Formula & Symmetry & Case & Theory & Remark & Result & experiment \\
\hline
Cd4SnS3Te2 & I4mm & - & LAK & - & DOS near EF (about ±0.2 eV) 0.134 states/eV per atom & - \\
In5IrLa & #123 & +1.6% biaxial strain parallel to (001) & LDA (VWN)+SOC & - & DOS near EF (about ±0.2 eV) 0.349 states/eV per atom & - \\
α′-InAg3 & - & under an applied pressure of 20 GPa & PBE & doubtful & DOS near EF (about ±0.2 eV) 0.266 states/eV per atom & - \\
Zr2AgC & P63/mmc & +0.5% biaxial strain in the (0001) plane & PBEsol & - & DOS near EF (about ±0.2 eV) 0.844 states/eV per atom; strain energy Es 0.769 meV/atom; average in-plane normal stress (+ tensile, − compressive) 1.281 GPa & - \\
V3Si & #225 & - & vdW-DF2 & - & DOS near EF (about ±0.2 eV) 1.197 states/eV per atom; average Fermi velocity 2.182 10⁵ m/s & - \\
FeSrO2 & #123 & at the lattice parameters of CaFeO2 & r²SCAN & - & DOS near EF (about ±0.2 eV) 0.325 states/eV per atom; average Fermi velocity 3.549 10⁵ m/s; spin polarization near EF -67.76 %; largest local spin magnetic moment μ_spin 3.316 Bohr magnetons & unstrained FeSrO2 (P4/mmm): ordered moment 3.6 μB (for Fe, 10 K, neutron powder diffraction) \\
AlGaNAs & #160 & +1.5% biaxial strain parallel to (0001) & PBEsol & - & DOS near EF (about ±0.2 eV) 0.141 states/eV per atom; strain energy Es 4.103 meV/atom; average in-plane normal stress (+ tensile, − compressive) 2.567 GPa & - \\
Fe2GdGe2 & #139 & - & r²SCAN & - & DOS near EF (about ±0.2 eV) 0.586 states/eV per atom; spin polarization near EF -42.57 %; largest local spin magnetic moment μ_spin 6.850 Bohr magnetons & - \\